ordered GeS0.5Te1.5 (Cm, No. 8) was studied in LDA (remark: without LO-TO splitting), where its top optical phonon equals 369 cm⁻¹.

CaLa2Zn (P4/mmm, No. 123) (biaxial ε∥ = -0.8%, (100) plane) was studied in PET-OMat-S (machine-learned potential) (remark: without LO-TO splitting), where its top optical phonon equals 139 cm⁻¹.

Within MACE-MPA-0 (machine-learned potential), Sr2PdPtP2 (Pc) (remark: without LO-TO splitting) is found to have a top optical phonon of 276 cm⁻¹.

Within PBEsol, Rh2PdZn3 (P4/mmm) (at 4 GPa) (remark: without LO-TO splitting) is found to have a top optical phonon of 241 cm⁻¹.

Hg2ZnSeTe2 (Cm) was studied in r²SCAN (remark: without LO-TO splitting), where its top optical phonon equals 204 cm⁻¹.

Within MACE-MPA-0 (machine-learned potential), Ga3AlP3Sb (Amm2) (remark: without LO-TO splitting) is found to have a top optical phonon of 385 cm⁻¹.

FeCo3Ga4 (P4/mmm, No. 123) was studied in PBEsol (remark: without LO-TO splitting), where its top optical phonon equals 280 cm⁻¹.

Within HSE03, Ba3Ca3Bi2SbH3 (R32, No. 155) (under an applied pressure of 2 GPa) (remark: without LO-TO splitting) is found to have a top optical phonon of 897 cm⁻¹.

Within PET-MAD-S 1.6 (machine-learned potential), Zn3CdBi2P2N8 (P1) (on the lattice of Zn3CdIn2P2N8) (remark: without LO-TO splitting) is found to have a top optical phonon of 950 cm⁻¹.

Within r²SCAN, CaZn3SeTe3 (R3m) (+1.6% biaxial strain in the (0001) plane, other dimensions held) (remark: without LO-TO splitting) is found to have a top optical phonon of 223 cm⁻¹.

Within MACE-MPA-0+D3(BJ) (machine-learned potential), Mg2Si2GeO8 (C2, No. 5) (remark: without LO-TO splitting) is found to have a top optical phonon of 772 cm⁻¹.

Within PET-OMAD-S (machine-learned potential), Ti4Pt4SnSi3 (I-42m) (remark: without LO-TO splitting) is found to have a top optical phonon of 361 cm⁻¹.

Within SevenNet-l3i5 (machine-learned potential), NaGaGe (P63/mmc) (remark: without LO-TO splitting) is found to have a top optical phonon of 246 cm⁻¹.

Within r²SCAN, Ba2LaTaSe6 (R-3) (remark: without LO-TO splitting) is found to have a top optical phonon of 250 cm⁻¹.

CeIr (P63/mmc, No. 194) was studied in PBEsol (remark: without LO-TO splitting), where its top optical phonon equals 171 cm⁻¹.

ordered In0.5Al0.5P0.25Sb0.5As0.25 (C2, No. 5) (in the Ga2Al2PSb2As lattice) was studied in r²SCAN (remark: without LO-TO splitting), where its top optical phonon equals 454 cm⁻¹.

Within PET-OMat-S+D3(BJ) (machine-learned potential), AuAlS2 (I-42d) (remark: without LO-TO splitting) is found to have a top optical phonon of 453 cm⁻¹.

Sc2In2Ga3N7 (R3m, No. 160) was studied in PBEsol (remark: without LO-TO splitting), where its top optical phonon equals 650 cm⁻¹.

Within PBEsol, B4AsSb3 (I-42m, No. 121) (remark: without LO-TO splitting) is found to have a top optical phonon of 652 cm⁻¹.

AlB2-type calcium disilicide (under an applied pressure of 2.5 GPa) was studied in HISS (remark: without LO-TO splitting), where its top optical phonon equals 499 cm⁻¹. Experiment gives CaSi2 (layered Zintl phase, R-3m) at ambient pressure a highest zone-centre phonon of 415 cm⁻¹ (powder, Raman spectroscopy).

Within r²SCAN, Ta3NbPd8 (C2/m) (remark: without LO-TO splitting) is found to have a top optical phonon of 211 cm⁻¹.

Within PET-OMat-S+D3(BJ) (machine-learned potential), CuAgB2S4 (I-4) (remark: without LO-TO splitting) is found to have a top optical phonon of 662 cm⁻¹.

CsNaIn2O2 (Cm) was studied in MACE-MPA-0 (machine-learned potential) (remark: without LO-TO splitting), where its top optical phonon equals 335 cm⁻¹.

Ag2CdGeS4 (I-4, No. 82) was studied in LDA (remark: without LO-TO splitting), where its top optical phonon equals 361 cm⁻¹.

ordered W0.5Mo0.5Si0.5Ge1.5 (Cm, No. 8) was studied in MACE-MPA-0 (machine-learned potential) (remark: without LO-TO splitting), where its top optical phonon equals 308 cm⁻¹.

Within r²SCAN, V2Ni3 (I4/mmm) (on the lattice of V2Pd3) (remark: without LO-TO splitting) is found to have a top optical phonon of 187 cm⁻¹.

B4 magnesium selenide (uniaxially strained by +2.25% along [1-100]) was studied in PBEsol (remark: without LO-TO splitting), where its top optical phonon equals 283 cm⁻¹.

NiPtPd8Bi2 (C2/m, No. 12) (under an applied pressure of 4.5 GPa) was studied in PET-MAD-S 1.6 (machine-learned potential) (remark: without LO-TO splitting), where its top optical phonon equals 201 cm⁻¹.

Within SevenNet-l3i5 (machine-learned potential), AlB2-type zirconium boride (remark: without LO-TO splitting) is found to have a top optical phonon of 739 cm⁻¹.

Within r2SCAN+D4, ordered LiMg0.5Zn0.5N (R3m, No. 160) (remark: without LO-TO splitting) is found to have a top optical phonon of 573 cm⁻¹.

MgAl2Ge2 (P-3m1, No. 164) was studied in HSE06 (remark: without LO-TO splitting), where its top optical phonon equals 327 cm⁻¹.

Within PBEsol, CoIn2 (I4/mcm, No. 140) (remark: without LO-TO splitting) is found to have a top optical phonon of 239 cm⁻¹.